Calculated properties

Sn4GeSiC2 (Pm) by PET-MAD-S 1.6 (machine-learned potential) => V/N 22 Å3/atom
Zn3S2Se (P63mc), under an applied pressure of 2 GPa by r2SCAN => V/N 20 Å3/atom
lanthanum scandium phosphide (La5ScP6) (C2/m) by r2SCAN => V/N 26 Å3/atom
beryllium cadmium sulfide (BeCd4S5) (I-4), +0.75% equibiaxial strain in (001) by r2SCAN => V/N 23 Å3/atom
tantalum chromium sulfide (Ta2CrS6) (P-31m) by r2SCAN+D3(BJ) => V/N 19 Å3/atom
strontium hafnium platinum oxide (Sr2HfPtO6) (Fm-3m), under an applied pressure of 2.5 GPa by MACE-MPA-0 (machine-learned potential) => V/N 13 Å3/atom
titanium tantalum vanadium carbide (Ti2TaV3C4) (P-3m1), under an applied pressure of 8 GPa by r2SCAN+rVV10 => V/N 11 Å3/atom
Ru2CuNiAl4 (P4mm) by PET-OMat-S (machine-learned potential) => V/N 13 Å3/atom
Co2CuAl intermetallic (P4/mmm) by r2SCAN (remark: doubtful: it relaxed to a cell whose proportions differ from the given one's by over 8%) => V/N 12 Å3/atom
Sn5Se6 (R-3m) by r2SCAN+rVV10 => V/N 27 Å3/atom
potassium neptunium telluride (KNp2Te6) (Immm), +3% equibiaxial strain in (001) by r2SCAN => V/N 37 Å3/atom
epsilon-Au3In by SOGGA => V/N 18 Å3/atom; vs lab value: volume = 17.98 Å³/atom (diffraction)
Ag2AuSn4 intermetallic (R-3m), under an applied pressure of 2.5 GPa by PET-OMat-S (machine-learned potential) => V/N 24 Å3/atom
Ir3SiO8 (Immm) by MACE-MPA-0 (machine-learned potential) => V/N 10 Å3/atom
Ni4Cu3 intermetallic (I4/mmm), -0.75% equibiaxial strain in (001) by EAM (force field) => V/N 11 Å3/atom
Fe5Sn intermetallic (P-3m1) by MS-PBEl => V/N 13 Å3/atom
niobium silicide (Nb3Si2) (P4/mbm), +0.8% equibiaxial strain in (100) by PBEsol => V/N 16 Å3/atom
TiCu6Al5 intermetallic (Cmmm) by PET-MAD-S 1.6 (machine-learned potential) (remark: doubtful: it relaxed to a cell whose proportions differ from the given one's by over 8%) => V/N 13 Å3/atom
TiPd3 (Pmmn), +3% biaxial strain in the (001) plane by MACE-MPA-0 (machine-learned potential) => V/N 16 Å3/atom; vs lab value: unstrained TiPd3 (Pm-3m): volume = 13.94 Å³/atom (diffraction)
Cs2PtIClBr2 (Pm) by PET-OMat-S (machine-learned potential) => V/N 45 Å3/atom
Mo2W2S7Te (P3m1), +1.6% uniaxial strain along [11-20] by r2SCAN+D3(BJ) => V/N 19 Å3/atom
Ta4Os intermetallic (I4/m) by r2SCAN => V/N 17 Å3/atom
C22H17N (C2) by r2SCAN+D3(BJ) => V/N 9 Å3/atom; vs lab value: volume = 9.67 Å³/atom (133 K, diffraction)
YAgCuPb (F-43m) by PET-OMat-S (machine-learned potential) => V/N 21 Å3/atom
Ta3W3Mo2 intermetallic (Immm) by PBEsol => V/N 16 Å3/atom
SiPd2 (I4/mmm) by r2SCAN => V/N 14 Å3/atom; vs lab value: SiPd2 (P-62m): volume = 13.94 Å³/atom (diffraction)
S (C2/c) by rev-vdW-DF2 => V/N 24 Å3/atom; vs lab value: S (Fddd): volume = 25.78 Å³/atom (diffraction)
Ag3Rh3Ir6Al4 intermetallic (Cm), under an applied pressure of 2 GPa by PET-OMAD-S (machine-learned potential) => V/N 14 Å3/atom
Nb4W5Co (P4/mmm) by r2SCAN => V/N 16 Å3/atom
Sn4SSe2Te (P2/m), under an applied pressure of 1.5 GPa by GAM => V/N 30 Å3/atom
In5N2Sb3 (Imm2) by PBEsol => V/N 25 Å3/atom
YPd5Al2 intermetallic (I4/mmm), under an applied pressure of 20 GPa by BEEF-vdW => V/N 15 Å3/atom